| formula | symmetry | system | functional | remark | result | experiment |
|---|---|---|---|---|---|---|
| cadmium metastannate | P2_1/m | ε_[010] = -0.75%, uniaxial | r2SCAN | - | calculated band gap 1.40 eV | unstrained CdSnO3 (perovskite): band gap = 3.0 eV |
| ordered Ga0.2Al0.8P | I-4 | - | SevenNet-l3i5 (machine-learned potential) | - | formation energy -0.60 eV/atom | - |
| trimanganese silicide | Pm-3n | - | r2SCAN | doubtful | volume 11.3 Å³/atom | Mn3Si (Fm-3m): volume = 11.67 Å³/atom (diffraction) |
| Bi4Se2S | R-3m | at 4.5 GPa | r2SCAN+D3(BJ) | - | density of states within about 0.2 eV of the Fermi level 0.074 states/eV per atom | - |
| CuGaSeS | Cc | - | HSE06 | - | formation energy -0.68 eV/atom | - |
| HfCuIn | P63mc | - | PET-OMat-S (machine-learned potential) | - | formation energy -0.15 eV/atom | - |
| SnZn4Se2Te3 | R3m | - | PBEsol | without LO-TO splitting | highest zone-center phonon 212 cm-1 | - |
| ordered Sn0.25Si0.125Ge0.625 | Cm | biaxially strained by +3% in the (001) plane, cell otherwise fixed | PBEsol | - | energy relative to the unstrained cell 18.96 meV/atom; mean in-plane stress, positive in tension 3.798 GPa | - |
| NbNi2 | Fd-3m | - | HSEsol | - | density of states within about 0.2 eV of the Fermi level 1.353 states/eV per atom | - |
| LaAg2GaS4 | I-4 | - | HSE06 | - | calculated band gap 2.61 eV | - |
| D1a WNi4 | - | +2.4% uniaxial deformation along [110], cell otherwise fixed | HSE06 | - | calculated band gap 0.00 eV | - |
| CaGa3Al4 | P4/mmm | - | r2SCAN+D4 | - | density of states within about 0.2 eV of the Fermi level 0.243 states/eV per atom | - |
| ordered MgTe0.25Se0.75 | P-43m | - | r2SCAN | - | longitudinal speed of sound in a polycrystal 4.488 km/s; transverse speed of sound in a polycrystal 2.215 km/s; elastic Debye temperature 244.0 K | - |
| In3AlAs2Sb2 | Cmm2 | ε_[010] = +0.5%, uniaxial | HSE06 | - | calculated band gap 0.50 eV | - |
| Tl2BiAsTe4 | P2/m | - | PET-OMat-S (machine-learned potential) | - | formation energy -0.20 eV/atom | - |
| ZrMo3C2N2 | Pmmm | - | PET-OMAD-S (machine-learned potential) | - | formation energy -0.47 eV/atom | - |
| TaNb6Ag | Pm-3 | - | PBEsol | - | bulk modulus 185 GPa | - |
| MgTiO3 | Cmcm | - | PBEsol | - | transverse speed of sound in a polycrystal 4.115 km/s; elastic Debye temperature 646.1 K | MgTiO3 (R-3): Debye temperature = 687 K (from elastic constants, from the density and sound velocities measured by Liebermann); MgTiO3 (ilmenite structure, R-3): transverse speed of sound = 4.49 km/s (polycrystal) |
| TlHfS2Cl | P2_1/m | ε_[010] = +3%, uniaxial | PBEsol | doubtful | static dielectric constant 25.6 | - |
| SrYAgS2Se | Cmcm | - | PBEsol | - | lowest optical phonon at the zone centre (negative if imaginary) 32.61 cm⁻¹; mean electronic relative permittivity 6.906; long-wavelength refractive index (mean over directions) 2.628 | - |
| Mg2Zr2Cd | I4/mmm | - | PBEsol | - | calculated band gap 0.00 eV | - |
| ordered GaP0.5As0.5 | P3m1 | biaxial ε∥ = +0.5%, (0001) plane | GFN1-xTB (tight binding) | - | volume 23.4 Å³/atom | - |
| SnPtO4 | I4_1md | - | AM05 | - | hole mass (harmonic mean over directions) 2.024 m_e | - |
| MoAgGa2 | P4/mmm | - | PET-OMAD-S (machine-learned potential) | without LO-TO splitting | highest zone-center phonon 232 cm-1 | - |